DFT results

At the LDA level, Pb3SSe2 (space group C2/c) shows a computed energy gap of 0.24 eV.
At the r2SCAN level, the (001) surface of Ba2PdO3 (space group Immm) (19.8 Å film) shows a computed energy gap of 0.29 eV.
According to SOGGA11, monoclinic Zr5Se2S2 (space group No. 12) has a computed energy gap of 0.00 eV.
At the r2SCAN+rVV10 level, cubic LiZrPtGa (space group No. 216) shows a computed energy gap of 1.59 eV.
According to r2SCAN+rVV10, a 2D form of rhombohedral Ca2HgI4 (space group No. 166) (2 monolayers) has a computed energy gap of 3.47 eV.
According to HISS, the (11-20) surface of InAl2PSb2 (space group P3m1) (8.5 Å film) has a computed energy gap of 1.63 eV.
At the HSE06 level, a (110)-oriented surface of tetragonal CaSiN2 (calcium silicon nitride) (space group No. 122) (7.4 Å thin film) shows a computed energy gap of 3.71 eV. When bulk CaSiN2 (orthorhombic, Pbca) is measured, the optical gap is 4.16 eV (approximate value, diffuse reflection spectrum).
According to HISS+SOC, orthorhombic SbPS4 (antimony thiophosphate) (space group No. 20) has a computed energy gap of 2.99 eV.
At the HSE06 level, the tetragonal ScZrSi (100) surface (space group No. 129) (16.0 Å thin film) shows a computed energy gap of 0.00 eV.
At the HSE06 level, the (110) surface of TaIr (space group P4/mmm) (4.0 Å film) shows a computed energy gap of 0.00 eV.
According to HSE06, orthorhombic Sn3Ge3N8 (space group No. 44) has a computed energy gap of 1.85 eV.
At the HSE06 level, the tetragonal NbNi4P2 (001) surface (space group No. 136) (5.3 Å thin film) shows a computed energy gap of 0.00 eV.
At the BLYP level, MgIrGe (space group P-62m) shows a computed energy gap of 0.00 eV.
According to HSE06, monoclinic Cd3ZnSe3Te (space group No. 8) has a computed energy gap of 1.32 eV.
According to RS-DDH, Rb2Ba2AsSb (space group P4mm) has a computed energy gap of 1.41 eV.
At the HSE06+D3(BJ) level, trigonal Nb3Br8 (triniobium octabromide) (space group No. 164) shows a computed energy gap of 0.00 eV. In the lab, Nb3Br8 (layer-dimerized low-temperature phase, R-3m) shows an optical gap of 0.37 eV (single crystal, FTIR transmission spectroscopy).